rhombohedral CaFe₃O₆ (R-3, no. 148) by r²SCAN+U => maximum local moment m_max 3.99 μB, net magnetization 0.11 T, energy by which FM order is favored over the best competing order -79 meV per magnetic atom
LiCuFe2S4 (P-1) by r²SCAN => maximum local moment m_max 3.29 μB, net magnetization 0.00 T, energy by which FM order is favored over the best competing order -405 meV per magnetic atom
monoclinic Cu₁₁O₆ (C2/m, no. 12) by r²SCAN (remark: the magnetic order is undecided) => maximum local moment m_max 0.08 μB, net magnetization 0.03 T, unsigned degree of spin polarisation at EF 36 %, energy by which FM order is favored over the best competing order 1 meV per magnetic atom
Gd2PdP2 (P63/mmc) by r²SCAN (remark: the magnetic order is undecided) => maximum local moment m_max 7.03 μB, net magnetization 1.57 T, unsigned degree of spin polarisation at EF 54 %, energy by which FM order is favored over the best competing order 2 meV per magnetic atom
CoRhAs (Pnma) by r²SCAN => maximum local moment m_max 0.85 μB, net magnetization 0.25 T, unsigned degree of spin polarisation at EF 48 %, energy by which FM order is favored over the best competing order 7 meV per magnetic atom
orthorhombic Ge₄Ir₄Np₃ (Immm, no. 71) by r²SCAN => maximum local moment m_max 3.63 μB, net magnetization 0.18 T, unsigned degree of spin polarisation at EF 16 %, energy by which FM order is favored over the best competing order -26 meV per magnetic atom
monoclinic CuMgNi₃O₅ (C2/m, no. 12) by r²SCAN+rVV10 => maximum local moment m_max 1.57 μB, net magnetization 0.00 T
tetragonal Mg₂PtZr₇ (P4/mmm, no. 123) by r²SCAN (remark: the magnetic order is undecided) => maximum local moment m_max 0.39 μB, net magnetization 0.08 T, unsigned degree of spin polarisation at EF 3 %, energy by which FM order is favored over the best competing order -0.1 meV per magnetic atom
monoclinic Ba₂MnO₆Si (P2₁, no. 4) by r²SCAN+U => maximum local moment m_max 2.53 μB, net magnetization 0.00 T, energy by which FM order is favored over the best competing order -122 meV per magnetic atom
Tl3FeF6 (P21/c) by r²SCAN+U => maximum local moment m_max 4.08 μB, net magnetization 0.00 T, energy by which FM order is favored over the best competing order -2 meV per magnetic atom
Li2CrHO2 (Immm) by r²SCAN => maximum local moment m_max 2.25 μB, net magnetization 0.00 T, energy by which FM order is favored over the best competing order -51 meV per magnetic atom
tetragonal NiTiZn (I4mm, no. 107) by r²SCAN => maximum local moment m_max 0.40 μB, net magnetization 0.00 T, unsigned degree of spin polarisation at EF 0.0 %, energy by which FM order is favored over the best competing order -6 meV per magnetic atom
TaFeB (P-62m) by GGA-PBE => maximum local moment m_max 0.90 μB, net magnetization 0.07 T, unsigned degree of spin polarisation at EF 5 %, energy by which FM order is favored over the best competing order -10 meV per magnetic atom
hexagonal EuIn₂ (P6₃/mmc, no. 194) by r²SCAN => maximum local moment m_max 6.90 μB, net magnetization 0.97 T, unsigned degree of spin polarisation at EF 58 %, energy by which FM order is favored over the best competing order 5 meV per magnetic atom
K9Rh2O9 (P1) by r²SCAN => maximum local moment m_max 1.64 μB, net magnetization 0.22 T
cubic CoF₆K₂Mg (Fm-3m, no. 225) by r²SCAN => maximum local moment m_max 2.62 μB, net magnetization 0.00 T
monoclinic Br₂Cl₄MnTc (C2, no. 5) by r²SCAN+U => maximum local moment m_max 4.46 μB, net magnetization 0.00 T, energy by which FM order is favored over the best competing order -14.4 meV per magnetic atom
triclinic rhenium tetrachloride (P-1, no. 2) by r²SCAN+rVV10 => maximum local moment m_max 1.24 μB, net magnetization 0.00 T
hexagonal Fe₆PSi₂ (P-62m, no. 189) by GGA-PBE => maximum local moment m_max 2.23 μB, net magnetization 1.27 T, unsigned degree of spin polarisation at EF 73 %, energy by which FM order is favored over the best competing order 78.9 meV per magnetic atom
trigonal AgF₈Mo (P31c, no. 159) by r²SCAN+U => maximum local moment m_max 0.36 μB, net magnetization 0.00 T, energy by which FM order is favored over the best competing order -28 meV per magnetic atom
cubic Os₂Sc₃Si (Fd-3m, no. 227) by r²SCAN (remark: the magnetic order is undecided) => maximum local moment m_max 0.06 μB, net magnetization 0.06 T, unsigned degree of spin polarisation at EF 8 %
tetragonal CoMnMoO₆ (P-42₁m, no. 113) by r²SCAN+rVV10 => maximum local moment m_max 2.46 μB, net magnetization 0.00 T, energy by which FM order is favored over the best competing order -19 meV per magnetic atom
Cr2RhPt (P4/mmm) by GGA-PBE => maximum local moment m_max 2.26 μB, net magnetization 0.00 T, unsigned degree of spin polarisation at EF 0.0 %, energy by which FM order is favored over the best competing order -225 meV per magnetic atom
tetragonal LiMg₆NiO₈ (P4/mmm, no. 123) by r²SCAN => maximum local moment m_max 0.76 μB, net magnetization 0.00 T, unsigned degree of spin polarisation at EF 0.0 %, energy by which FM order is favored over the best competing order -33 meV per magnetic atom
GdIr2 (P63/mmc) by GGA-PBE => maximum local moment m_max 6.98 μB, net magnetization 1.49 T, unsigned degree of spin polarisation at EF 6 %, energy by which FM order is favored over the best competing order 5 meV per magnetic atom; vs experimental value: GdIr2 (cubic Laves, Fd-3m): saturation moment per atom 2.28 μB
tetragonal GdSiTi (P4/nmm, no. 129) by r²SCAN => maximum local moment m_max 7.30 μB, net magnetization 1.62 T, unsigned degree of spin polarisation at EF 31 %, energy by which FM order is favored over the best competing order 1 meV per magnetic atom
tetragonal EuNaO₄Ti (P4/nmm, no. 129) by r²SCAN => maximum local moment m_max 5.95 μB, net magnetization 0.79 T
MnCoNi (P4/nmm) by r²SCAN => maximum local moment m_max 3.52 μB, net magnetization 2.06 T, unsigned degree of spin polarisation at EF 35 %, energy by which FM order is favored over the best competing order 13 meV per magnetic atom
Sc3In (Pmmn) by r²SCAN => maximum local moment m_max 0.45 μB, net magnetization 0.24 T, unsigned degree of spin polarisation at EF 18 %, energy by which FM order is favored over the best competing order 12 meV per magnetic atom; vs experimental value: Sc3In (P63/mmc): ordered moment 0.066 μB (for Sc, magnetisation), net moment 0.0338 μB/atom (extrapolated to 0 K, by magnetisation measurements)
monoclinic F₄LiMo (P2/m, no. 10) by r²SCAN+U => maximum local moment m_max 1.72 μB, net magnetization 0.00 T, energy by which FM order is favored over the best competing order -2.5 meV per magnetic atom
monoclinic LiO₅V₂ (Pm, no. 6) by r²SCAN => maximum local moment m_max 0.50 μB, net magnetization 0.00 T, energy by which FM order is favored over the best competing order -40 meV per magnetic atom
cubic KNpO₃ (Pm-3m, no. 221) by GGA-PBE => maximum local moment m_max 1.84 μB, net magnetization 0.29 T, unsigned degree of spin polarisation at EF 100 %, energy by which FM order is favored over the best competing order 50 meV per magnetic atom